Computed values

formula	space group	case	theory	remark	result	experiment
Cs2CrMnF10	Pmc21	-	PBE+U	-	lattice parameter along the a axis 5.612 Å; b-axis length 8.135 Å; unit-cell edge length c 11.35 Å	-
InSbSeTe2	R3m	-	DFT-LDA	-	bulk elastic modulus 45 GPa	-
silica	P6_422	ε_[11-20] = -1%, uniaxial	non-SCC DFTB (tight binding)	-	cell volume per atom 13.0 Å³ per atom	unstrained SiO2 (P6222): volume = 13.23 Å³/atom (diffraction)
BaPd2As2	P4/mmm	-	DFT (PBEsol)	-	formation energy -0.76 eV/atom	-
magnesium orthostannate	P-3m1	-	MACE-MPA-0 (machine-learned potential)	-	minimum optical phonon frequency ω_min at the Γ point (imaginary modes negative) -62.95 1/cm	-
GaSe	Fm-3m	-	PET-MAD-S 1.6 (machine-learned potential)	doubtful: it includes the strain energy of another functional's geometry	formation energy -0.39 eV/atom	GaSe (phase not stated): formation enthalpy = -38 kcal/mol (298 K)
antifluorite sodium selenide	-	biaxially strained by +2% in the (110) plane	DFT (PBEsol)	-	minimum optical phonon frequency ω_min at the Γ point (imaginary modes negative) 144.4 1/cm; ε_∞ (isotropic average) 3.981; isotropically averaged refractive index n(λ → ∞) 1.995	-
GeSi3C3Sn	R3m	-	TPSS	-	theoretical bandgap 0.00 eV	-
GeAl2SnO6	R3	-	MACE-MPA-0 (machine-learned potential)	-	G_H 67.15 GPa; VRH-averaged elastic modulus E 174.6 GPa; elastic tensor component C11 290.2 GPa; elastic tensor component C12 146.7 GPa; elastic tensor component C13 66.39 GPa; elastic tensor component C33 213.7 GPa	-
WFe	Cmmm	+2% uniaxial strain along [001], other dimensions held	revPBE	-	mean density of states in a window of roughly ±0.4 eV centred on E_F 0.734 states/eV per atom; maximum local spin moment 2.133 μ_B	-
YAl2InN4	P2/m	-	DFT (r2SCAN)	-	bulk elastic modulus 211 GPa	-
InSbSTe2	-	2D slab	HSEsol	doubtful	CBM depth below vacuum 4.87 eV	-
europium digermanide	P6/mmm	biaxially strained by +2% in the (0001) plane	DFT-LDA	-	cell volume per atom 21.9 Å³ per atom	-
AgAlB4C4	P2/m	ε_[001] = -1%, uniaxial	DFT (PBE)	-	cell volume per atom 9.6 Å³ per atom	-
sodium niobate	Amm2	ε_[010] = -1%, uniaxial	HSE06@PBE	-	theoretical bandgap 3.93 eV	unstrained NaNbO3 (Pbcm): band gap = 3.4 eV (photoconductivity)
HfTaC2	Pm	-	PET-MAD-S 1.6 (machine-learned potential)	-	bulk elastic modulus 237 GPa	-
InSbTe3	-	2D slab	PW91	-	theoretical minimum vertical band gap 1.031 eV	-
K2NiF4-type calcium orthogermanate	I4/mmm	-	DFT (r2SCAN)	-	cell volume per atom 11.6 Å³ per atom	Ca2GeO4 (Pnma): volume = 14.46 Å³/atom (295 K, diffraction)
NiAs-type IrSn	P63/mmc	-	DFT (PBE)	-	cell volume per atom 19.9 Å³ per atom	volume = 19.05 Å³/atom (diffraction)
cubic rhenium trioxide	-	biaxially strained by +1.5% in the (110) plane	TPSS	-	average v_F 8.312 10⁵ m/s; strain-induced change in total energy 7.750 meV/atom; average in-plane normal stress (+ tensile, − compressive) 6.288 GPa	-
ordered Mg0.5Zn0.5F2	Cmmm	shear strain of +1.5% between the [010] and [001] directions	DFT (PBE)	-	theoretical minimum vertical band gap 4.833 eV	-
HFeS2	P-1	at 6 GPa	DFT-LDA	-	cell volume per atom 11.6 Å³ per atom	-
Sr2CrGaO5	Ima2	-	PBE+U	-	maximum local spin moment 2.900 μ_B	-
HfTaNb2C4	P-6m2	ε_[0001] = -1.5%, uniaxial	DFT (PBE)	-	lattice parameter along the a axis 3.753 Å; unit-cell edge length c 8.821 Å; density 9.157 g cm⁻³; mean NN distance 2.167 Å; minimum distance from Ta to its nearest neighbors 2.167 Å; longest Ta–X distance (X = first-shell neighbor) 2.180 Å	-
ordered Hg0.25Zn0.75S	Cm	-	DFT (PBE)	-	cell volume per atom 22.2 Å³ per atom	-
WMoS2Se2	P3m1	-	GFN1-xTB (tight binding)	doubtful: it relaxed to a cell whose proportions differ from the given one's by over 8%	cell volume per atom 18.1 Å³ per atom	-
TiSi	Cmmm	-	revPBE	-	mean density of states in a window of roughly ±0.2 eV centred on E_F 0.583 states/eV per atom; average v_F 4.387 10⁵ m/s	-
trichromium silicide	Pm-3n	-	DFT-LDA	-	mean density of states in a window of roughly ±0.2 eV centred on E_F 0.655 states/eV per atom	-
CdGeSb2Te5	P3m1	biaxially strained by +1% in the (0001) plane	rev-vdW-DF2	-	lattice parameter along the a axis 4.363 Å; unit-cell edge length c 16.69 Å; density 6.435 g cm⁻³; mean NN distance 3.026 Å; minimum distance from Cd to its nearest neighbors 3.037 Å; longest Cd–X distance (X = first-shell neighbor) 3.047 Å	-
Ge2InSbTe5	R3m	-	DFT-LDA	doubtful	mean density of states in a window of roughly ±0.2 eV centred on E_F 0.245 states/eV per atom	-
Hg4ZnTe5	I-4m2	-	DFT (PBE)	-	cell volume per atom 35.4 Å³ per atom	-
SnWSe4	P2/m	-	DFT-LDA	doubtful: it includes the strain energy of another functional's geometry	formation energy -0.28 eV/atom	-